Within DFT-LDA, HfWV2O8 [Cmmm] (ferromagnetic) is found to have a net magnetic moment μ of 0.32 μB per atom.
Within DFT (r2SCAN), CoAg2Cu [P-6m2] (+1% biaxial strain in the (0001) plane, other dimensions held) is found to have a net magnetic moment μ of 0.51 μB per atom.
Measurements on MnSb (P63/mmc) find a saturation moment per atom of 1.76 μB (extrapolated to 0 K). Within LAK, hexagonal MnSb is found to have a net magnetic moment μ of 1.78 μB per atom.
MoReS4 [P-6m2] was studied in r2SCAN+rVV10, where its net magnetic moment μ equals 0.15 μB per atom.
Measurements on SrFeO3 (Pm-3m) find a saturation moment per atom of 0.7 μB (in a saturating field, 4 K, pulsed-field magnetization along [111]). cubic perovskite SrFeO3 [Pm-3m] (spins ferromagnetic) was studied in DFT (PBE), where its net magnetic moment μ equals 0.69 μB per atom.
GaVS2Se2 [P2/m] was studied in DFT (PBEsol), where its net magnetic moment μ equals 0.07 μB per atom.
VNbSe4 [Cmmm] was studied in DFT (PBEsol), where its net magnetic moment μ equals 0.06 μB per atom.
CoCO3 [R-3c] (+3% uniaxial strain along [0001], other dimensions held) was studied in hybrid DFT (HSE06), where its net magnetic moment μ equals 0.00 μB per atom.
Within DFT (PBE), MnPb [P213] (remark: not the ground state) is found to have a net magnetic moment μ of 1.79 μB per atom.
Within DFT (PBE), WCrO6 [P4/mmm] is found to have a net magnetic moment μ of 0.02 μB per atom.
RbMnH3 [Pm-3m] was studied in PW91, where its net magnetic moment μ equals 0.00 μB per atom.
As measured, unstrained MnSi (P213) has a saturation moment per atom of 0.2 μB (below Curie temperature). B20 MnSi [P213] (-0.75% (001) biaxial strain) was studied in DFT-LDA, where its net magnetic moment μ equals 0.34 μB per atom.
Cr3Fe3Sn2 [P-6m2] (uniaxially strained by +2% along [0001]) was studied in vdW-DF-cx, where its net magnetic moment μ equals 0.88 μB per atom.
Within DFT-LDA, Mn2P2S3Se3 [Cm] (-1% (001) biaxial strain) is found to have a net magnetic moment μ of 0.00 μB per atom.
FePt2Ni [P2/m] was studied in DFT (PBEsol), where its net magnetic moment μ equals 1.07 μB per atom.
Within DFT (r2SCAN), RuNbO4 [Cmmm] is found to have a net magnetic moment μ of 0.18 μB per atom.